Simulation summary

With PBE0, we obtain for KOH (P21/c) a calculated smallest direct gap of 6.24 eV.

With optB88-vdW, we obtain for C14 ZrAl2 (P63/mmc) a mean atomic volume of 17.7 Å³/atom.

Experiment gives Na2 O1 Sb2 Ti2 (I4/mmm) a volume of 20.40 Å³/atom (diffraction). With B3LYP, we obtain for Na2 O1 Sb2 Ti2 (I4/mmm, tetragonal) a mean atomic volume of 21.4 Å³/atom.

Calculations on Bi2 I4 O13 (P2$_1$2$_1$2$_1$, orthorhombic) (on the r2SCAN structure) with LC-ωPBE yield a calculated smallest direct gap of 9.57 eV.

Experiment gives MgAg (Pm-3m) a volume of 18.00 Å³/atom (diffraction). With vdW-DF2, we obtain for B2 MgAg (Pm-3m) a mean atomic volume of 19.8 Å³/atom.

Calculations on wolframite-type NiWO$_4$ with r2SCAN+rVV10 (remark: the highest polar mode's) yield a zone-center TO phonon frequency of 852 1/cm.

As measured, NaOsO3 (Pnma) has a = 5.383, b = 7.576, c = 5.324 Å (powder, X-ray diffraction at ambient conditions, on the paper's own axes). With HSEsol, we obtain for perovskite NaOsO$_3$ a lattice parameter a of 5.333 Å, a unit-cell parameter b of 7.507 Å and a length of lattice vector c of 5.278 Å.

In the lab, ZrC (Fm-3m) shows a C44 of 159.3 GPa (cubic, single crystal, 298 K). Calculations on rock salt ZrC with optB86b-vdW yield an elastic constant C$_{33}$ of 486 GPa, an elastic constant C$_{44}$ of 153 GPa and an elastic constant C$_{66}$ of 153 GPa.

Experimentally, Mg3Bi2 (P-3m1) has a shear modulus of 13.4 GPa (resonant ultrasound spectroscopy) and a Young's modulus of 36 GPa (by resonant ultrasound spectroscopy). Calculations on α-Mg$_3$Bi$_2$ (P$\bar{3}$m1, trigonal) with PBE yield an isotropic shear modulus of 14.3 GPa, a Young's modulus of a randomly oriented polycrystal of 38.0 GPa, an aggregate Poisson's ratio of 0.326, an elastic constant C$_{11}$ of 59.5 GPa, an elastic constant C$_{12}$ of 31.6 GPa and an elastic constant C$_{13}$ of 19.9 GPa.

Calculations on Bi3 Cs1 Se5 (Pnma, orthorhombic) with vdW-DF2 yield an E$_{form}$ of -0.60 eV per atom.

Calculations on rock salt YbTe with MS2 yield an elastic constant C$_{33}$ of 123 GPa, an elastic constant C$_{44}$ of 20.0 GPa and an elastic constant C$_{66}$ of 20.0 GPa.

Calculations on defect chalcopyrite ZnIn$_2$Te$_4$ with r2SCAN+D4 yield a mean atomic volume of 33.7 Å³/atom.

Calculations on NaBaP3O9 (P212121) with MS2 yield a calculated smallest direct gap of 6.06 eV.

Calculations on TiCl4 (P21/c) with r²SCAN yield an E$_{form}$ of -1.84 eV per atom.

As measured, CaSe (Fm-3m) has a formation enthalpy of -368.2 kJ/mol (B1, 298.15 K). With PBE0, we obtain for rock salt CaSe an E$_{form}$ of -2.23 eV per atom.

When As1 Yb1 (Fm-3m) is measured, the C44 is 47 GPa (NaCl structure, single crystal, Brillouin scattering). With SCAN, we obtain for As1 Yb1 (Fm$\bar{3}$m, cubic) an elastic constant C$_{33}$ of 162 GPa, an elastic constant C$_{44}$ of 20.1 GPa and an elastic constant C$_{66}$ of 20.1 GPa.